Computed values

SrGa2 [P6/mmm]; r2SCAN+SOC; ΔHf -0.6 eV atom⁻¹
CoMo [P4/mmm], biaxially strained by +2% in the (001) plane; BEEF-vdW; near-Fermi-level density of states (DOS, window half-width ≈ 0.2 eV) 0.831 states/eV per atom; average electron speed at the Fermi level 4.229 10⁵ m/s; total energy per atom referenced to zero strain 13.11 meV/atom; direction-averaged in-plane stress σip (positive for tension) 7.932 GPa
Au2Sb [P6_3/mmc]; r2SCAN; electron-phonon resistivity at 300 K 17 μΩ-cm
AlCuCl4 [I-4]; r2SCAN; atomic volume 25 Å^3/atom; vs experiment: AlCuCl4 (Pna21): volume 25.06 Å³/atom (293 K, diffraction)
CdMgSrAs2O8 [R3]; PBEsol (remark: doubtful: the cell and its end members may not have kept one structure); enthalpy of mixing ΔH_mix from the R-3 end members SrMg2As2O8 and SrCd2As2O8 16.79 meV/atom
Ag2CaBaAs2 [P-3m1], biaxially strained by -1% in the (11-20) plane; r2SCAN+SOC; calculated E_gap 0.2 eV
Cd5S2Te3 [I-4m2]; PBEsol (remark: without LO-TO splitting); highest optical phonon frequency at Γ 257 cm-1
Cu2CdSiS4 [Pmn21]; r2SCAN; calculated E_gap 1.4 eV; vs experiment: band gap 2.45 eV (orthorhombic)
Sc2SrSe4 [Fd-3m], with the lattice vectors of SrLu2Se4; B1WC; calculated E_gap 2.7 eV
AlB2N3 [I-4m2], external pressure of 6 GPa; GW (G0W0@HSE06); calculated minimum direct band gap 5.623 eV
Mg3BN3 [P4/mmm], external pressure of 5 GPa; LDA; G_VRH 48.92 GPa; isotropic Young's modulus in the Voigt–Reuss–Hill (VRH) scheme 132.3 GPa; c11 333.8 GPa; c12 47.38 GPa; c13 66.51 GPa
zircon-type HfSiO4, +1.5% [001] uniaxial strain; HSE06; strain averaged over the two transverse directions -0.456 %
VTlOBr3Cl [P1]; r2SCAN (remark: doubtful: it includes the strain energy of another functional's geometry); ΔHf -1.4 eV atom⁻¹
AlPdSb [F-43m]; PBEsol (remark: without LO-TO splitting); highest optical phonon frequency at Γ 209 cm-1
TaNa3Se3S [Cm]; HSE06; bulk modulus B0 21 GPa
PdIn [Pm-3m], +2.25% uniaxial strain along [111]; LDA+SOC; lowest ω_opt(Γ) (< 0 if imaginary) 129.2 cm-1